{"formula": "NbGe₂", "sg": "P6₂22, hexagonal", "xc": "PET-MAD-S 1.6 (machine-learned potential)", "volume [Å³/atom]": 16.1}
{"formula": "FeNi₃", "sg": "I4/mmm, tetragonal", "xc": "EAM (force field)", "volume [Å³/atom]": 10.5, "experimental value": "FeNi3 (Pm-3m): volume = 11.14 Å³/atom (diffraction)"}
{"formula": "scheelite-type PbWO4", "sg": "I41/a", "xc": "DFT (PBE)", "volume [Å³/atom]": 15.7, "experimental value": "volume = 14.91 Å³/atom (1 K, diffraction)"}
{"formula": "NbTa3Se8", "sg": "C2/m", "xc": "PET-OMat-S (machine-learned potential)", "volume [Å³/atom]": 22.8}
{"formula": "In2Ga3PAs4", "sg": "R3m", "xc": "r2SCAN meta-GGA", "volume [Å³/atom]": 24.5}
{"formula": "ordered Mg₀.₅Zn₀.₅O", "sg": "P4/mmm, tetragonal", "xc": "r2SCAN meta-GGA", "volume [Å³/atom]": 9.5}
{"formula": "ordered Ge₁.₅Si₁.₅N₄", "sg": "R-3m, rhombohedral", "xc": "DFT (PBE)", "volume [Å³/atom]": 9.3}
{"formula": "Ni2In-type CoMnGe", "xc": "SevenNet-0 (machine-learned potential)", "volume [Å³/atom]": 12.4}
{"formula": "θ-TaN", "sg": "P-6m2, hexagonal", "xc": "DFT (PBE)", "volume [Å³/atom]": 10.8, "experimental value": "volume = 10.78 Å³/atom (diffraction)"}
{"formula": "GaInPSb", "sg": "R3m, rhombohedral", "xc": "DFT (PBE)", "volume [Å³/atom]": 28.4}
{"formula": "W₂VSi₆", "sg": "Immm, orthorhombic", "xc": "PET-OMat-S (machine-learned potential)", "volume [Å³/atom]": 13.4}
{"formula": "Au₂Sc₄LiNaO₈", "sg": "P-1, triclinic", "xc": "SevenNet-l3i5 (machine-learned potential)", "volume [Å³/atom]": 14.0}